First-principles data

Q: What does GW (G0W0 from PBE) give for ordered PbZr0.5Hf0.5O3 in R3m?
A: The calculated smallest direct gap is 3.637 eV.

Measurements on Mg0.25Zn0.75O (alloy, wurtzite, P63mc) find a band gap of 3.8 eV (film, 300 K, optical absorption).
Q: What does HSE06@PBE give for ordered Mg0.25Zn0.75O in P3m1 (-3.6% (11-20) biaxial strain)?
A: The calculated smallest direct gap is 2.876 eV.

Q: What does HSE06@PBE give for CdPtBr6 in R-3m?
A: The calculated smallest direct gap is 2.092 eV.

Q: What does LDA give for Sc2Ge2Te5 in P-3m1?
A: The calculated smallest direct gap is 0.824 eV.